Formula & Space group & Theory & Result & experiment \\
\hline
Al2B2P3N & Imm2 & PBE+D3(BJ) & theoretical density 2.452 g/cc; average nearest-neighbor distance 1.853 Å; unit-cell parameter a 3.218 Å; b 28.26 Å; c-axis lattice parameter 5.436 Å; average N nearest-neighbor distance 1.488 Å & - \\
HfNbN2 & P4/mmm & DFT (PBEsol) & theoretical density 11.37 g/cc; average nearest-neighbor distance 2.218 Å; mean bond length at the Hf site for 6-fold coordination 2.220 Å; mean bond length at the Nb site for 6-fold coordination 2.220 Å & - \\
BaPbSO5 & Cm & DFT (PBE) & theoretical density 5.318 g/cc; average nearest-neighbor distance 1.817 Å; unit-cell parameter a 14.35 Å; b 5.900 Å; c-axis lattice parameter 7.439 Å; conventional unit cell angle β 115.1 degrees & - \\
double perovskite LiBa2ReO6 & - & DFT (PBEsol) & theoretical density 7.043 g/cc; average nearest-neighbor distance 2.116 Å; unit-cell parameter a 8.101 Å; mean bond length at the Ba site for 12-fold coordination 2.867 Å & a = 8.121 Å (single crystal, single-crystal diffraction) \\
Ac2O2BrCl & P4mm & DFT (r2SCAN) & theoretical density 7.366 g/cc; average nearest-neighbor distance 2.767 Å; mean bond length at the Cl site for 13-fold coordination 3.453 Å; mean bond length at the Br site for 13-fold coordination 3.494 Å & - \\
CaMg3Cl8 & C2/m & PBE+D3(BJ) & theoretical density 2.331 g/cc; average nearest-neighbor distance 2.533 Å; unit-cell parameter a 11.67 Å; b 7.476 Å; c-axis lattice parameter 8.713 Å; conventional unit cell angle β 132.0 degrees & - \\
In4Al4P4Sb3As & R3m & DFT (PBE) & theoretical density 4.290 g/cc; average nearest-neighbor distance 2.492 Å; unit-cell parameter a 8.540 Å; c-axis lattice parameter 20.80 Å; mean bond length at the As site for 4-fold coordination 2.586 Å; mean bond length at the Sb site for 4-fold coordination 2.700 Å & - \\
ZnCd3Te2Se2 & Fmm2 & DFT (PBE) & theoretical density 5.428 g/cc; average nearest-neighbor distance 2.631 Å; unit-cell parameter a 8.889 Å; b 8.949 Å; c-axis lattice parameter 12.55 Å; mean bond length at the Cd site for 4-fold coordination 2.775 Å & - \\
In2Al3As5 & C2 & DFT (PBEsol) & theoretical density 4.582 g/cc; average nearest-neighbor distance 2.493 Å; b 5.840 Å; c-axis lattice parameter 9.216 Å; conventional unit cell angle β 134.9 degrees; mean bond length at the Al site for 4-fold coordination 2.464 Å & - \\
MnP-type PdGe & Pnma & DFT (PBEsol) & theoretical density 9.397 g/cc; average nearest-neighbor distance 2.484 Å; unit-cell parameter a 5.721 Å; b 3.567 Å; c-axis lattice parameter 6.202 Å; mean bond length at the Pd site for 10-fold coordination 2.720 Å & a = 5.782, b = 3.481, c = 6.259 Å (on the paper's own axes) \\
Ca3MgOF6 & Pmn21 & DFT (PBEsol) & theoretical density 3.111 g/cc; average nearest-neighbor distance 2.131 Å; unit-cell parameter a 7.559 Å; b 5.295 Å; c-axis lattice parameter 7.322 Å; mean bond length at the Mg site for 7-fold coordination 2.229 Å & - \\
W2Al2BiSb & Amm2 & DFT (PBE) & theoretical density 11.49 g/cc; average nearest-neighbor distance 2.803 Å; mean bond length at the Bi site for 10-fold coordination 2.919 Å; mean bond length at the Sb site for 10-fold coordination 2.910 Å & - \\